Computed values

## C54 TiSi2 (Fddd), at 4 GPa
DFT-PBEsol results
volume: 13 Å³/atom
experiment: TiSi2 (Fddd) at ambient pressure: volume = 14.14 Å³/atom (diffraction)

## Ba3HfNb2O9 (No. 123)
DFT-PBE results
energy of formation: -3.0 eV/atom

## MgZnIn4O8 (No. 216)
DFT-PBEsol results
mean electron mass: 0.20 m_e

## calcite-type GaBO3 (R-3c), -2.4% biaxial strain in the (0001) plane
DFT-PBEsol results
energy relative to the unstrained cell: 16.81 meV/atom
mean in-plane stress, positive in tension: -12.91 GPa

## PtTe, freestanding sheet
r²SCAN+rVV10 results
work function: 4.8 eV

## SrBiCuSe3 (No. 63)
SevenNet-l3i5 (machine-learned potential) results
remark: without LO-TO splitting
top optical phonon: 156 cm-1

## simple cubic bismuth (No. 221)
DFT-PBE results
density of states within about 0.2 eV of the Fermi level: 0.591 states/eV per atom

## NbWS4 (No. 187)
GFN1-xTB (tight binding) results
volume: 17 Å³/atom

## InGaAl2Sb4 (No. 25)
GW (G0W0 from PBE) results
computed smallest direct gap: 1.137 eV

## aluminum selenide (No. 146), ε_biax = +1.5% in the (0001) plane
GLLB-SC results
mean electron mass: 0.22 m_e

## yttrium indium oxide (No. 148), pressure: 4.5 GPa
DFT-PBEsol results
volume: 13 Å³/atom
experiment: YInO3 (P63cm) at ambient pressure: volume = 13.86 Å³/atom (diffraction)

## Ba3Sc2O6 (No. 139)
MACE-MPA-0 (machine-learned potential) results
energy of formation: -3.2 eV/atom